DFT results

According to HSE06, LaFeSi<sub>3</sub> (I4mm, tetragonal) has a min. optical phonon freq. at Γ (imag. as negative) of 148.0 cm-1.
According to PBEsol, Pt<sub>2</sub>NiGa (P4/mmm, tetragonal) (sheared by +2.25% between the [001] and [100] axes) has a magnetic moment per atom of 0.12 μ_B/atom.
According to r²SCAN, Au<sub>6</sub>LiAg (Cmmm, orthorhombic) (remark: without LO-TO splitting) has a highest-frequency Γ mode without LO–TO splitting of 271 cm-1.
At the HSE06 level, ordered Hg<sub>0.2</sub>Zn<sub>0.8</sub>Te (R3m, rhombohedral) (at 1 GPa) shows an a-axis length of 4.371 Å, a cell parameter along the c axis of 53.69 Å, a volumetric mass density of 6.169 g/cm³, an average nearest-neighbour interatomic distance of 2.658 Å, a minimum first-shell coordination distance d<sub>min</sub> of Zn of 2.637 Å and a d<sub>max</sub> from Zn to its first coordination shell of 2.664 Å.
At the PBEsol level, NaLa<sub>2</sub>RuO<sub>6</sub> (C2/m, monoclinic) (remark: not the ground state; doubtful) shows an electron effective mass m* of 1.36 m_0.
According to MACE-MPA-0 (machine-learned potential), Mg3BN3 (P63/m) has an atomic volume of 10.3 A^3/atom. Experiment gives Mg3BN3 (P63/mmc) a volume of 12.46 Å³/atom (diffraction).
According to r²SCAN, CaScSb (I4/mmm, tetragonal) (remark: without LO-TO splitting) has a highest-frequency Γ mode without LO–TO splitting of 240 cm-1.
According to HSE06, ordered Mg<sub>0.25</sub>Hg<sub>0.75</sub>S (I-42m, tetragonal) has an enthalpy of formation of -0.57 eV/atom.